Computed values

## cubic NiAs2 [Fm-3m], uniaxial strain ∥ [110]: +1.5%
PBEsol results
average volume per atom: 16 Å^3/atom
measured: unstrained NiAs2 (Pnnm): volume 16.29 Å³/atom (diffraction)

## Ba2YTaO6 [Fm-3m]
PET-OMAD-S (machine-learned potential) results
G_VRH: 79.23 GPa
VRH Young's modulus: 200.5 GPa
elastic stiffness constant C11: 291.5 GPa
elastic stiffness constant C12: 68.07 GPa
elastic stiffness constant C44: 62.78 GPa
polycrystalline Poisson's ratio ν (Hill average): 0.266